Crystal	Symmetry	System	Method	Remark	Result	measured
CaAuIn2	Cmcm	-	r²SCAN+SOC	-	density of states within about 0.4 eV of the Fermi level 0.307 states/eV per atom	-
Li2Ta3N5(1 1 0) slab	C2/m	film 7.7 angstroms in thickness	SG4	-	density of states within about 0.2 eV of the Fermi level 0.050 states/eV per atom	-
HoNi2Ge2	I4/mmm	-	PBEsol	not the ground state	volume 16 Å³ per atom	-
LaCoAl(0 1 0) slab	C2/m	film 6.6 angstroms in thickness	r2SCAN	-	density of states within about 0.2 eV of the Fermi level 0.789 states/eV per atom	-
NbMoCr4	F-43m	-	r2SCAN	-	volume 13 Å³ per atom	-
MoRh2Cu	I4/mmm	-	PBEsol	-	density of states within about 0.4 eV of the Fermi level 0.645 states/eV per atom	-
ScTi3In3(0001) slab	P6_3/m	film 7.0 angstroms in thickness	HSE06	-	computed band gap 0.0 eV	-
LiCdPSe4	I-4	-	LDA	-	hole mass (harmonic mean over directions) 0.805 m_e	-
rock-salt KCl	Fm-3m	O substituting for Cl, 12.5% O	LDA	-	net spin moment of the cell 1 μB; largest spin moment on one atom 1.007 μB	-
Ca2Pd4Ga3Si	P-4m2	platinum substitutional on palladium (Pt_{Pd}) (site 1 of 3), Pt doping level: 25%	PBEsol	doubtful: it relaxed to a cell whose proportions differ from the given one's by over 8%	density of states within about 0.4 eV of the Fermi level 0.452 states/eV per atom	-
Ca2MgCu2	P-3m1	-	LDA	-	density of states within about 0.4 eV of the Fermi level 0.686 states/eV per atom	-
rhombohedral molybdenum diboride	-	lead substitutional on molybdenum (Pb_{Mo}), 1-in-8 replacement	LDA	doubtful: it includes the strain energy of another functional's geometry	substitution energy 7.2 eV	-
alpha-uranium trioxide(10-10) slab	P-3m1	film 16.3 angstroms in thickness	N12-SX	doubtful: the step to a band edge, which was taken from another method's bands, may not hold here	computed band gap 3.6 eV	UO3 (P-3m1): band gap = 2.26 eV (film, UV-vis spectroscopy)
PtAl4Si	P4/mmm	gallium substitutional on silicon (Ga_{Si}), 1-in-4 replacement	LAK	-	density of states within about 0.4 eV of the Fermi level 0.250 states/eV per atom	-
EuCrO3	-	(001) film, about 8 Å thick	r2SCAN	not the ground state	density of states within about 0.2 eV of the Fermi level 0.588 states/eV per atom; spin polarisation near the Fermi level 100 %; largest spin moment on one atom 6.309 μB	-
beta-antimony tetroxide(0 0 1) slab	C2/c	film 3.9 angstroms in thickness	LDA	doubtful	work function 6.1 eV	-